crystal  symmetry  case  theory  remark  result  expt.
ordered In1.5Al0.5O3  R3, rhombohedral  -  DFT-PBE  -  E_f -1.9 eV per atom  -
AlBN2(010) slab  Cm, monoclinic  film thickness 4.0 Å  DFT-PBE  -  calculated bandgap energy 1.0 eV  -
HfRh3(111) slab  Pm-3m, cubic  film thickness 11.2 Å  DFT-PBEsol  -  work function Φ 4.7 eV  -
BiSb3SeTe5  R3m, rhombohedral  P incorporated on the Se sublattice (P_Se), 1/4 substitution  r2SCAN+D3(BJ)  -  substitutional energy 1.2 eV  -
ordered In0.5Ga0.25Al0.25N(11-20) slab  P3m1, trigonal  film thickness 8.4 Å  DFT-PBE  -  electron affinity 4.5 eV  -
TiPtSe4  P-3m1  Sb substituting for Pt, 1 in 6  PBE+D3(BJ)  doubtful: the average over energy may be far from the value at the Fermi level itself, and can even change the other way  DOS within ~0.4 eV of EF 0.328 states/eV per atom  -
beta-GaN  -  Se incorporated on the N sublattice (Se_N), 1/16 substitution  DFT-PBE  -  cell length a 4.635 Å; average distance from the dopant site to its 4 nearest neighbors 2.391 Å; change in cell volume per atom 5.798 %  -
β-HgS  F-43m, cubic  -  SevenNet-0 (machine-learned potential)  -  atomic volume 27 Å^3/atom  volume = 25.05 Å³/atom (diffraction)
BaFe2Se3(001) slab  Pnma, orthorhombic  film thickness 8.9 Å  DFT-r2SCAN  not the ground state  calculated bandgap energy 0.0 eV  bulk BaFe2Se3 (Pnma): band gap = 0.25 eV (single crystal, 300 K, optical conductivity onset from reflectivity)
RhSi  P21/c  -  DFT (LDA)  -  DOS within ~0.2 eV of EF 0.095 states/eV per atom  -
AgCd(110) slab  Pm-3m, cubic  film thickness 7.0 Å  r2SCAN+D3(BJ)  -  work function Φ 4.3 eV  -
SbSeI  Pnma, orthorhombic  -  PBE+D3  -  atomic volume 33 Å^3/atom  volume = 31.15 Å³/atom (diffraction)
Hg3In(100) slab  Pmmn, orthorhombic  film thickness 11.4 Å  DFT-PBE  doubtful  DOS within ~0.2 eV of EF 0.358 states/eV per atom  -
CoB  Pnma  Ni substituting for Co, 1 in 16  DFT-PBEsol  -  DOS within ~0.4 eV of EF 0.300 states/eV per atom  -
CdMnCl4  -  sheet  rSCAN  -  total magnetic moment per atom 0.8 μ_B/atom  -
Ga6Te2SSe3  P321, trigonal  -  PET-OMAD-S+D3(BJ) (machine-learned potential)  -  atomic volume 24 Å^3/atom  -
NiAs-type VP(11-20) slab  -  film thickness 11.0 Å  DFT (LDA)  -  work function Φ 4.8 eV  -
ordered In0.8Ga0.2P0.8As0.2(010) slab  Cm, monoclinic  film thickness 4.1 Å  PET-OMat-S+D3(BJ) (machine-learned potential)  -  specific surface energy 0.7 J/m²  -
Cd2SeTe  P3m1  (11-20) surface, 8.8 Å film  DFT-PBEsol  doubtful: it includes the strain energy of another functional's geometry  specific surface energy 0.2 J/m²  -
WSeS  C2/m  -  r2SCAN+D3(BJ)  -  atomic volume 19 Å^3/atom  -
InGaSe2  P3m1  -  PET-MAD-S 1.6+D3(BJ) (machine-learned potential)  -  atomic volume 27 Å^3/atom  -
zircon-type ScPO4(110) slab  -  film thickness 9.3 Å  RPBE  -  electron affinity 3.4 eV  -
In3Al2AsSb4  Cm  neutral In-on-Al antisite (next to 4 Sb), 30-atom cell, from the pure elements  DFT-PBE  doubtful  formation energy E_f 0.1 eV  -
Zn3SeTe2  P3m1  (11-20) surface, 8.5 Å film  DFT-PBE  -  electron affinity 3.7 eV  -
MgPd6Au  P4/mmm, tetragonal  Fe incorporated on the Pd sublattice (Fe_Pd) (next to 4 Au and 8 Pd), 1/24 substitution  DFT-PBEsol  -  substitutional energy 0.2 eV  -
GeS2  P4_2/nmc, tetragonal  -  r2SCAN+rVV10  -  calculated Eg^dir 1.600 eV  -
HfZr2Ni3Al3  Amm2, orthorhombic  -  PW91  -  DOS within ~0.4 eV of EF 0.532 states/eV per atom  -
ordered In0.75Ga0.25S  P3m1, trigonal  Pb incorporated on the In sublattice (Pb_In) (site 3 of 3), 1/12 substitution  PBE+D3(BJ)  -  substitutional energy 1.5 eV  -
HgP4  P21/c  (010) surface, 7.8 Å film  PET-OMAD-S (machine-learned potential)  -  specific surface energy 0.7 J/m²  -
BaCuP  P63/mmc  (11-20) surface, 8.2 Å film  DFT (LDA)  -  specific surface energy 0.9 J/m²  -
LaNi2Ge2(100) slab  I4/mmm, tetragonal  film thickness 4.2 Å  DFT (LDA)  -  work function Φ 4.1 eV  -
ordered Ge0.5Si0.5O2(110) slab  C222_1, orthorhombic  film thickness 5.1 Å  PBE+D3  -  electron affinity 4.3 eV  -